Calculated properties

formula	space group	system	experiment	method	remark	result
Ga4PAs2Sb	Pm	neutral Sb-on-As antisite (site 1 of 2), 32-atom cell, from the pure elements	-	MACE-MPA-0 (machine-learned potential)	-	E$_{f}$ 0.6 eV
TiSn$_{2}$S$_{6}$ (titanium tin sulfide)	R$\bar{3}$	free-standing 2D crystal, 1 layer	-	MVS	-	E$_{vac}$ − E$_{VBM}$ 7.3 eV
AgCl (silver chloride)	R3m	(11$\bar{2}$0)-oriented surface, 6.3 Å film	AgCl (Fm-3m): ionisation energy = 6 eV (photoemission threshold)	HSE06	-	E$_{vac}$ − E$_{VBM}$ 7.4 eV
AlB$_{3}$As$_{4}$	R3m	Te-on-As substitution (site 4 of 4), 1 in 16	-	rMS-RPBEl	doubtful: it includes the strain energy of another functional's geometry	energy of substitution 1.9 eV
Ti4Ru3	R-3	-	-	r2SCAN	-	volume per atom 15 Å³/atom
Fe$_{6}$CoGe (iron cobalt germanide)	R$\bar{3}$m	-	-	PBEsol+DMFT	-	highest long-lived on-site d-electron moment in the paramagnetic (PM) phase 2.236 μ_B; largest instantaneous d-shell moment m$_{inst}$ 2.560 μ_B
Sn4SeTe3	P2/c	(110) surface, 11.1 Å film	-	PBEsol	-	E$_{vac}$ − E$_{VBM}$ 4.2 eV
Ge$_{11}$Si	R3	neutral missing Ge atom (site 4 of 7), 48-atom cell, Si-rich	-	PET-MAD-S 1.6 (machine-learned potential)	-	E$_{f}$ 2.6 eV
VSe$_{5}$ (vanadium selenide)	Cmcm	free-standing 2D crystal, 1 layer	-	r2SCAN+D3(BJ)	-	total magnetic moment per atom 0.2 Bohr magnetons per atom
ordered CuAl$_{0.5}$Ga$_{0.5}$Br$_{4}$	C2	-	-	PET-OMat-S (machine-learned potential)	-	E$_{f}$ -0.9 eV atom⁻¹
Pb3Zn2S5	C2/m	(010) surface, 6.1 Å film	-	vdW-DF2	doubtful: it includes the strain energy of another functional's geometry	surface energy γ 0.4 J m⁻²
vacancy-ordered double perovskite Cs2TeBr6	Fm-3m	-	optical gap = 2.2 eV (optical)	OFR2	-	computed bandgap 2.2 eV
CsUAuSe$_{3}$ (cesium uranium gold selenide)	Cmcm	(110)-oriented surface, 12.0 Å film	-	PBEsol	-	total magnetic moment per atom 0.3 Bohr magnetons per atom
CaAg$_{2}$Cu$_{9}$ intermetallic	C2/m	neutral Ag-on-Cu antisite (site 1 of 3), 36-atom cell	-	BEEF-vdW	-	N(E) within ~0.4 eV of E$_{F}$ 0.320 states/eV per atom
NiB4	R-3m	(11-20) surface, 10.1 Å film	-	HSE06	-	computed bandgap 0.0 eV
rock-salt GaN	-	Nb-on-Ga substitution, 1 in 27	-	WC	doubtful: the moment doesn't fit the electron count, so bands are partly filled on this k-mesh	cell spin magnetic moment 0.667 μ_B; largest atomic spin magnetic moment 0.459 μ_B
Zr$_{2}$PtPdAl$_{2}$ intermetallic	P$\bar{6}$m2	Ag-on-Pd substitution, 1 in 6	-	HSE06	doubtful: the cells may differ in a second way, such as a distortion that only some of them made, so their differences needn't come from the stated change	N(E) within ~0.4 eV of E$_{F}$ 0.536 states/eV per atom
W$_{4}$Rh$_{5}$Zn intermetallic	P4/mmm	-	-	PBEsol	-	volume per atom 14 Å³/atom
InSb	P3m1	Sc substituting for In, 1 in 18	-	PBEsol	-	energy of substitution -0.5 eV
V$_{4}$GaC$_{2}$ (vanadium gallium carbide)	Cmcm	In-on-Ga substitution, 1 in 6	-	PBEsol	-	N(E) within ~0.4 eV of E$_{F}$ 0.652 states/eV per atom
WMoVSe$_{6}$ (tungsten molybdenum vanadium selenide)	Cm	free-standing 2D crystal, 1 layer	-	rVV10	doubtful: the gap is so narrow that the bands may be crossed or inverted	computed bandgap 0.1 eV
Co$_{2}$PdNi$_{6}$ intermetallic	C2/m	neutral Pd-on-Ni antisite (next to 3 Co and 9 Ni), 36-atom cell	-	r2SCAN+rVV10	-	N(E) within ~0.4 eV of E$_{F}$ 1.021 states/eV per atom; degree of spin polarisation around E$_{F}$ -73.00 %; cell spin magnetic moment 33.92 μ_B; largest atomic spin magnetic moment 2.050 μ_B
ordered Hf$_{0.5}$Ti$_{2.5}$ZrO	I4/mmm	-	-	r2SCAN	-	crystallographic density D$_{x}$ 6.646 g/cm3; average distance from each atom to its closest neighbor 2.316 Å; lattice parameter a 6.025 Å; unit-cell edge length c 8.704 Å; average distance from Hf to its 2 nearest neighbors 2.219 Å; average distance from Ti to its 2 nearest neighbors 2.131 Å
Pd$_{5}$Zn$_{4}$Al intermetallic	P4/mmm	(110)-oriented surface, 6.6 Å film	-	BEEF-vdW	-	N(E) within ~0.2 eV of E$_{F}$ 0.388 states/eV per atom